We ran r2SCAN on InGa3NAs3 [Pm] (+3% biaxial strain in the (010) plane) and found that its volume per atom is 21.5 Å3/atom.

We ran r2SCAN on Sc3Zn2Al [P-3m1] and found that its volume per atom is 18.8 Å3/atom.

When LaGeS [P4/nmm] is calculated with optB88-vdW, the volume per atom is 24.5 Å3/atom.

We ran PBEsol on In2BAlSb2P2 [P1] and found that its volume per atom is 23.5 Å3/atom.

When Sr6ZrO8 [Fm-3m] (at 2 GPa) is calculated with rigid-ion Morse (force field), the volume per atom is 17.3 Å3/atom.

When ordered Ba0.75Sr0.25O [Cmmm, #65] is calculated with optPBE-vdW, the volume per atom is 20.7 Å3/atom.

When TiHfW2N4 [Pmm2, #25] is calculated with MACE-MPA-0 (machine-learned potential), the volume per atom is 10.3 Å3/atom.

We ran r2SCAN on Ga3Al2Bi3Sb2 [C2, #5] (biaxial ε∥ = +2.4%, (001) plane) and found that its volume per atom is 31.8 Å3/atom.

When CsY2TlSe4 [P-6m2] (+1% uniaxial strain along [0001]) is calculated with r2SCAN, the volume per atom is 31.0 Å3/atom.

When Ti3ZnAl2 [P4/mmm, #123] is calculated with HSE12, the volume per atom is 15.8 Å3/atom.

We ran r2SCAN on Ga4Al3As3Sb4 [R3m, #160] and found that its volume per atom is 26.4 Å3/atom.

We ran LDA on CuAl2Se3I [Cm, #8] and found that its volume per atom is 24.1 Å3/atom.

When ZnN2F2 [C2/m, #12] (external pressure of 1 GPa) is calculated with LDA, the volume per atom is 12.3 Å3/atom.

When RbO3Br [R3m] is calculated with LDA, the volume per atom is 16.2 Å3/atom.

We ran PBEsol on GaAl2PSb2 [P3m1] (+2.4% biaxial strain in the (0001) plane) and found that its volume per atom is 27.1 Å3/atom.

When Ag2Ga2GeO6 [C2/m] (at 6 GPa) is calculated with PBEsol, the volume per atom is 12.0 Å3/atom.

When HgZn3Se2Te2 [R3m, #160] (-1% axial strain in the [1-100] direction) is calculated with PBEsol+D3, the volume per atom is 26.4 Å3/atom.

When Bi2O2Se [I4/mmm] (-0.5% uniaxial strain along [100]) is calculated with GAM, the volume per atom is 20.1 Å3/atom. In the lab, unstrained Bi2O2Se (I4/mmm) shows a volume of 18.49 Å³/atom (diffraction).

We ran PET-OMAD-S+D3(BJ) (machine-learned potential) on In2Ga4NP4As [P1, #1] (biaxial ε∥ = +0.5%, (100) plane) and found that its volume per atom is 19.9 Å3/atom.

When MgHg3S2Te2 [Amm2, #38] is calculated with r²SCANh, the volume per atom is 29.6 Å3/atom.

When RbZn2BO3Cl2 [R32, #155] (external pressure of 3 GPa) is calculated with PBEsol, the volume per atom is 19.2 Å3/atom.

When TaNi6Sn [P4/mmm, #123] is calculated with HSE06, the volume per atom is 12.2 Å3/atom.

When ordered AlP0.75As0.25 [Amm2, #38] is calculated with optPBE-vdW, the volume per atom is 21.6 Å3/atom.

We ran PBEsol on RbNa2CuO2 [I4/mmm, #139] and found that its volume per atom is 16.8 Å3/atom.

We ran SG4 on Co4CdInGe4 [C2/m, #12] and found that its volume per atom is 14.8 Å3/atom.

We ran r2SCAN on Ba3Hf2O7 [I4/mmm, #139] (biaxial ε∥ = -1.5%, (100) plane) and found that its volume per atom is 15.5 Å3/atom.

When D022 TaAl3 (biaxial ε∥ = -1%, (100) plane) is calculated with EAM (force field), the volume per atom is 16.9 Å3/atom. Experiment gives unstrained TaAl3 (I4/mmm) a volume of 15.75 Å³/atom (293 K, diffraction).

When LuCo4Ga [F-43m, #216] is calculated with r2SCAN, the volume per atom is 13.5 Å3/atom.

We ran r2SCAN on Mg3HgRhNi [C2, #5] and found that its volume per atom is 17.9 Å3/atom.

We ran PBEsol on Ga2Al2AsP2Sb [Cmm2, #35] and found that its volume per atom is 22.9 Å3/atom.

We ran LDA on In2AlGaSe4 [C2] and found that its volume per atom is 25.4 Å3/atom.

We ran PBEsol on MgInAlSe4 [I-4, #82] (biaxial ε∥ = +1%, (110) plane) and found that its volume per atom is 27.0 Å3/atom.